Simulation summary

r²SCAN gives Sb8Se3Te [P3m1] (-1.2% biaxial strain in the (0001) plane) (remark: doubtful) a density of electronic states g(E) within roughly 0.4 eV on either side of the Fermi level of 0.405 states/eV per atom.
PBE predicts that hexagonal NiHI [P6<sub>3</sub>/mmc, no. 194] (uniaxial strain ε = -0.75% along [0001]) has an a-axis lattice constant of 4.408 Å, a unit cell dimension c of 6.409 Å, a ρ of 5.748 g/cm^3, an avg. NN distance r<sub>NN</sub> of 1.916 Å, a shortest center-to-vertex distance in the H coordination polyhedron of 1.602 Å and a longest center-to-vertex distance in the H coordination polyhedron of 1.602 Å.
PBEsol gives orthorhombic AlNbO<sub>4</sub> [Imm2, no. 44] (+3% biaxial strain parallel to (001), zero out-of-plane strain) (remark: doubtful) a harmonic mean of the directional hole effective masses of 1.671 mₑ.
PBE gives Pb6SnSe7 [I4/mmm] (+2% uniaxial strain along [001], other dimensions held) an avg. NN distance r<sub>NN</sub> of 3.097 Å, a shortest center-to-vertex distance in the Se coordination polyhedron of 3.090 Å and a longest center-to-vertex distance in the Se coordination polyhedron of 3.218 Å.
RPBE+D3 gives zinc-blende ZnSe ((001) plane strained biaxially by -2%) an energy difference ΔE with respect to the unstrained lattice of 4.460 meV/atom and an avg. in-plane stress (+ = tension) of -1.460 GPa.
PBEsol predicts that monoclinic SnGe<sub>2</sub>SiO<sub>8</sub> [C2/m, no. 12] ((001) plane strained biaxially by -1%) has an electron effective mass of 0.27 mₑ.
PBE+D3(BJ) predicts that Ga4Te2SeS [P3m1] has a harmonic mean of the directional hole effective masses of 0.285 mₑ.
r2SCAN+rVV10 predicts that cubic PdCd<sub>3</sub> [Pm-3m, no. 221] has a V/N of 18 Å³/atom.
GLLB-SC predicts that TiO2 [P6222] (remark: doubtful) has a harmonic mean of the directional hole effective masses of 2.426 mₑ. Experimentally, TiO2 (anatase, I41/amd) has a hole mass of 0.8 m_e (298 K).
SevenNet-0 (machine-learned potential) gives tetragonal Co<sub>2</sub>ZrSi<sub>2</sub> [I4/mmm, no. 139] a V/N of 14 Å³/atom.
PBEsol predicts that cubic FePtNi<sub>2</sub> [F-43m, no. 216] (remark: doubtful: a missing or small moment may come from starting with too little spin, or none) has a V/N of 12 Å³/atom.
PBE gives VO2 [Imma] a V/N of 16 Å³/atom. When VO2 (P21/c) is measured, the volume is 9.79 Å³/atom (diffraction).
PBEsol+U gives Ruddlesden-Popper Eu<sub>2</sub>TiO<sub>4</sub> a net spin moment of 2.0 μB/atom.
LAK gives tetragonal ordered InP<sub>0.5</sub>As<sub>0.5</sub> [P-4m2, no. 115] ((001) plane strained biaxially by +3%) an energy difference ΔE with respect to the unstrained lattice of 12.54 meV/atom and an avg. in-plane stress (+ = tension) of 2.201 GPa.
PBEsol predicts that rhombohedral AgCuAl [R3m, no. 160] has a calculated bandgap energy of 0.0 eV.
PET-MAD-S 1.6 (machine-learned potential) predicts that rhombohedral ordered Hf<sub>0.25</sub>Ti<sub>0.75</sub>N [R-3m, no. 166] (uniaxial strain ε = +1% along [0001]) has an energy difference ΔE with respect to the unstrained lattice of 0.927 meV/atom and a uniaxial stress σ (positive in tension) of 2.950 GPa.
LDA predicts that monoclinic In<sub>2</sub>GaAlO<sub>6</sub> [Cm, no. 8] has a harmonic mean of the directional hole effective masses of 3.354 mₑ.
PET-OMat-S (machine-learned potential) gives hexagonal SiNiGe [P6<sub>3</sub>/mmc, no. 194] a V/N of 14 Å³/atom.
LDA+U predicts that orthorhombic CuF<sub>2</sub> [Pbca, no. 61] (uniaxial strain ∥ [100]: +1%, transverse dimensions constant) has a calculated bandgap energy of 2.5 eV.
PBEsol predicts that rhombohedral ordered CoGe<sub>0.25</sub>Si<sub>0.75</sub> [R3, no. 146] has a V/N of 11 Å³/atom.
HSE06@PBE gives Li6Se2ClI [P4/mmm] a calculated bandgap energy of 4.2 eV.
WC gives orthorhombic Ga<sub>3</sub>PSb<sub>2</sub> [Imm2, no. 44] a V/N of 26 Å³/atom.
MACE-MPA-0 (machine-learned potential) predicts that orthorhombic ordered NbAs<sub>0.5</sub>P<sub>0.5</sub> [Imm2, no. 44] (uniaxial strain ∥ [100]: +1%, transverse dimensions constant) has a lowest optical-branch frequency at the BZ center (negative for an imaginary mode) of 120.9 cm^-1.
HSE06+D3(BJ) gives cubic GaP [F-43m, no. 216] (at the lattice parameters of GaAs) a calculated direct gap E<sub>g</sub>,dir of 1.440 eV. In experiments on unstrained GaP (zincblende, F-43m), the smallest direct gap is 2.78 eV (300 K, at zone centre).